Computed values

| Compound | Symmetry | Functional | Remark | Energy of formation [eV per atom] | measured |
|---|---|---|---|---|---|
| PtGe | F-43m, #216 | SevenNet-0 (machine-learned potential) | - | -0.11 | PtGe (Pnma): formation enthalpy -90.79 kJ/mol (direct synthesis calorimetry) |
| NaSb2 | Fd-3m, #227 | PET-OMAD-S (machine-learned potential) | - | -0.16 | - |
| Ge3As4 | I-43d | DFT (r2SCAN) | - | 0.17 | - |
| Pd2SeS3 | Pc, #7 | rev-vdW-DF2 | - | -0.34 | - |
| GaGeSiO6 | P2, #3 | DFT (PBEsol) | doubtful: it includes the strain energy of another functional's geometry | -1.68 | - |
| In4Sb3P | P-43m, #215 | MACE-MPA-0 (machine-learned potential) | - | -0.13 | - |
| HgVAl4Se8 | F-43m | DFT (PBE) | - | -0.67 | - |
| AlFeBi2O6 | R3, #146 | RPBE | doubtful: it includes the strain energy of another functional's geometry | -1.43 | - |
| ZrMoCN | P4/mmm, #123 | DFT (PBEsol) | - | -0.84 | - |
| PtIrSi2 | Pmn2_1, #31 | DFT (r2SCAN) | - | -0.77 | - |
| Pt6AgIn | P4/mmm | MACE-MPA-0 (machine-learned potential) | - | -0.16 | - |
| Hf2Si6C7Ge | P3m1 | optB88-vdW | doubtful: it includes the strain energy of another functional's geometry | -0.12 | - |